{"formula": "KIO4", "sg": "I4_1/a, tetragonal", "xc": "GGA-PBEsol", "volume [Å³ per atom]": 17, "lab value": "volume = 17.49 Å³/atom (diffraction)"}
{"formula": "NbCuCs2Se4", "sg": "Fddd, orthorhombic", "xc": "r²SCAN", "volume [Å³ per atom]": 35, "lab value": "volume = 33.39 Å³/atom (293 K, diffraction)"}
{"formula": "zircon (ZrSiO4)", "xc": "PBE0", "volume [Å³ per atom]": 11, "lab value": "volume = 10.90 Å³/atom (diffraction)"}
{"formula": "TeCl4", "sg": "C2/c, monoclinic", "xc": "MS2", "volume [Å³ per atom]": 34, "lab value": "volume = 30.23 Å³/atom (diffraction)"}